Computed values

crystal  space group  functional  remark  atomic volume [Å^3/atom]  lab value
rhombohedral ordered Ca₂NBr₀.₅I₀.₅  R3̄m, no. 166  optB88-vdW  -  21.4  -
orthorhombic ordered PbGe₀.₅Sn₀.₅  Pmm2, no. 25  r2SCAN+rVV10+SOC  -  34.6  -
rhombohedral ordered MgS₀.₅Se₀.₅  R3̄m, no. 166  MS0  -  18.9  -
PbB2ZrS5O  P1  r2SCAN meta-GGA  -  20.5  -
cubic CrFeCoSn  F4̄3m, no. 216  HISS  doubtful  16.3  -
trigonal barium disilicide  P3̄m1, no. 164  DFT-LDA  -  23.9  volume 25.20 Å³/atom (diffraction)
rhombohedral ordered Ge₀.₅Si₀.₅C  R3m, no. 160  r2SCAN+D3(BJ)  -  11.6  -
orthorhombic LuMn₂Ge₂  Fmmm, no. 69  DFT (PBEsol)  -  15.6  -